Simulation summary

Formula	Space group	System	experimental value	Functional	Result
D019 Fe3Ge	P63/mmc	-3.6% biaxial strain in the (0001) plane	unstrained Fe3Ge (hexagonal kagome, Mn3Sn type, P63/mmc): ordered moment = 2 μB (for Fe)	MS2	density of states within about 0.2 eV of the Fermi level 0.497 states/eV per atom; spin polarisation near the Fermi level -9.78 %; largest spin moment on one atom 2.184 μB; energy relative to the unstrained cell 46.42 meV/atom; mean in-plane stress, positive in tension -19.45 GPa
orthorhombic O7TaY3	Cmcm, #63	applied [001]–[100] shear of +2.25%	-	HSE12s	computed band gap 5.33 eV
tetragonal FNdS	P4/nmm, #129	-	-	HSE06+SOC	largest spin moment on one atom 2.791 μB; largest orbital moment on one atom, in size 2.385 μB
SrPtGa2Si	I4mm	at 7.5 GPa	-	PET-MAD-S 1.6 (machine-learned potential)	volume 18.3 Å³ per atom